Calculated properties

formula, space group, functional, remark, result, expt.
Ti2Ga, "P6_3/mmc, #194", revPBE+D3, -, local spin moment on Ti 0.00 μB, -
pyrite FeS2, Pa-3, HSE06 hybrid DFT, -, elastic modulus C33 368 GPa; elastic modulus C44 119 GPa; elastic modulus C66 119 GPa, "C44 = 109.4 GPa (single crystal, 300 K)"
Cs2NaBiCl6, Fm-3m, optB86b-vdW, -, volume 31.6 Å^3/atom, "volume = 31.87 Å³/atom (298 K, diffraction)"
BaCuSF, "P4/nmm, #129", optB86b-vdW, -, E_form -2.18 eV per atom, -
alpha-BeH2, Ibam, RPBE, -, shear modulus (isotropic average) 21.4 GPa; polycrystalline elastic modulus E 46.0 GPa; orientation-averaged Poisson's ratio 0.0731; elastic modulus C11 31.8 GPa; elastic modulus C12 -3.2 GPa; elastic modulus C13 -0.1 GPa, -
Li3BO3, "P2_1/c, #14", r2SCAN+rVV10, -, static k value 6.5, "static permittivity = 5 (ceramic, approximate value, microwave frequency)"
BaCoF4, Cmc21, PBE+U, in its own antiferromagnetic order, magnetization M 0.00 Bohr magnetons per atom, -
CsSmCdSe3, "Cmcm, #63", revPBE, 4f levels left out, theoretical band gap 2.09 eV, "band gap = 2.45 eV (single crystal, (001) face)"